Computed values

compound; space group; system; expt.; functional; remark; result
GeN4Si2; Pm, no. 6; -2% strain applied along the [010] axis; -; GFN1-xTB (tight binding); -; calculated band gap 3.75 eV
Mg2PbSeTe2; Imm2, no. 44; +1% strain applied along the [010] axis; -; BLYP+D3; -; volume 35.4 Å³/atom
CaF2-type Al2Pt; -; (001) plane strained biaxially by +1%; unstrained Al2Pt (Fm-3m): volume = 17.20 Å³/atom (diffraction); MACE-MPA-0 (machine-learned potential); -; volume 17.5 Å³/atom
ordered Ge0.5Si0.5O2; C2/m, no. 12; 3 GPa; -; PBE; -; mean electron mass 0.37 m_e
ClO2W; P4/mmm, no. 123; (001) plane strained biaxially by +0.8%; -; LDA; doubtful; lattice constant a 3.776 Å
BaTe3Zr; P63/mmc, no. 194; -; -; PET-OMat-S (machine-learned potential); without LO-TO splitting; top optical phonon 220 cm-1
AsGa3Sb2; I-4m2, no. 119; (001) plane strained biaxially by +3%; -; PBEsol; -; "lattice constant a 4.353 Å; lattice constant c 17.32 Å; density 5.339 g/cm³; mean distance to the nearest neighbour 2.595 Å; shortest distance from Ga to its first shell of neighbours 2.541 Å; longest distance from Ga to its first shell of neighbours 2.650 Å"
ZrTaSi2; Pmmm; -; -; PBE; -; bulk modulus 144 GPa
ClMnO3Sr2; P4/nmm, no. 129; ferromagnetic configuration; -; PBEsol; -; energy of formation -2.49 eV/atom
TiRuPt2Si8; P2/m; at 4 GPa; -; SCAN; -; density of states within about 0.4 eV of the Fermi level 0.332 states/eV per atom
rock-salt ZrN; Fm-3m; -; C44 = 138 GPa (rock salt); PBEsol; -; elastic constant C44 120.4 GPa
ordered Mg0.2Cd0.4Zn0.4O; R3m, no. 160; -; -; PBE+D3(BJ); doubtful; lowest optical phonon at the zone centre (negative if imaginary) 25.07 cm⁻¹
BaMgHfTiO6; F-43m; -; -; PBEsol; -; calculated band gap 1.59 eV
Ru; -; +2% biaxial strain in (0001), no Poisson relaxation; -; LDA; -; "density of states within about 0.2 eV of the Fermi level 0.834 states/eV per atom; mean Fermi velocity 6.303 10⁵ m/s; energy relative to the unstrained cell 27.07 meV/atom; mean in-plane stress, positive in tension 15.42 GPa"
Cd2STe; C2/m; -; -; PET-OMat-S (machine-learned potential); -; energy of formation -0.37 eV/atom
K5NaSe3; P-62m; -; -; PET-MAD-S 1.6 (machine-learned potential); -; lowest optical phonon at the zone centre (negative if imaginary) -53.47 cm⁻¹
Mo2Nb; P-3m1, no. 164; +3.6% biaxial strain in (0001), no Poisson relaxation; -; WC; -; "density of states within about 0.2 eV of the Fermi level 0.585 states/eV per atom; mean Fermi velocity 6.870 10⁵ m/s"
AlGa2P3; I-4m2, no. 119; (001) plane strained biaxially by +1.5%; -; GFN1-xTB (tight binding); -; volume 22.4 Å³/atom
Br6GdNa3; R3, no. 146; +1.5% strain applied along the [0001] axis; -; HSEsol; -; calculated band gap 5.43 eV
CdHgTe2; P-4m2; -; -; PET-OMAD-S (machine-learned potential); -; volume 34.4 Å³/atom
MgHgBi; F-43m; -; -; r²SCAN+D3(BJ); -; volume 27.8 Å³/atom
Cr2OSe; R-3m; on the lattice of Mn2OSe; -; PBEsol; -; "density of states within about 0.2 eV of the Fermi level 0.688 states/eV per atom; mean Fermi velocity 2.994 10⁵ m/s; spin polarisation near the Fermi level 53.82 %; largest spin moment on one atom 3.062 μB"
PtCu2; P-3m1; -; -; PET-OMAD-S (machine-learned potential); -; volume 12.8 Å³/atom
As4In5N; R3m, no. 160; -; -; MACE-MPA-0 (machine-learned potential); -; lowest optical phonon at the zone centre (negative if imaginary) 28.88 cm⁻¹
In3Ge; Fm-3m; -; -; PBEsol; -; volume 23.6 Å³/atom
GeSi3O8; C2; +1.5% biaxial strain in the (001) plane; -; PET-MAD-S 1.6 (machine-learned potential); -; "energy relative to the unstrained cell 1.116 meV/atom; mean in-plane stress, positive in tension 0.807 GPa"
W3VS8; Pmm2; -; -; r²SCAN+rVV10; -; density of states within about 0.4 eV of the Fermi level 0.221 states/eV per atom
NbO6Sr2Ti; P4/mmm, no. 123; -3% biaxial strain in (001), no Poisson relaxation; -; RPBE; doubtful: the k-mesh, or the interpolation on it, may be too coarse; density of states within about 0.2 eV of the Fermi level 0.191 states/eV per atom
SrZrSb2; R-3m; -; -; PBE; -; lowest optical phonon at the zone centre (negative if imaginary) 100.6 cm⁻¹
ordered W0.5Mo0.5O3; P21, no. 4; (001) plane strained biaxially by -3%; -; PBEsol; doubtful; mean electron mass 0.33 m_e
ordered InP0.75Sb0.25; Amm2, no. 38; -; -; PBEsol; doubtful: it includes the strain energy of another functional's geometry; energy of formation -0.13 eV/atom
As2LiO7Sc; C2, no. 5; -1.2% strain applied along the [100] axis; -; PBEsol; -; "energy relative to the unstrained cell 0.630 meV/atom; uniaxial stress, positive in tension -1.118 GPa"